DFT results

3R-tungsten disulfide in R3m, biaxially strained by -3% in the (0001) plane by GFN1-xTB (tight binding) => volume per atom 16.1 A^3/atom; vs experiment: unstrained WS2 (R3m): volume = 17.74 Å³/atom (diffraction)
3R-MoSSe, external pressure of 4 GPa by GFN1-xTB (tight binding) => volume per atom 17.5 A^3/atom
Pb<sub>4</sub>S<sub>2</sub>SeTe in C2/m by PBEsol => volume per atom 28.0 A^3/atom
PtK<sub>2</sub>C<sub>2</sub> in P-3m1, ε_[11-20] = +3%, uniaxial by r2SCAN => volume per atom 24.1 A^3/atom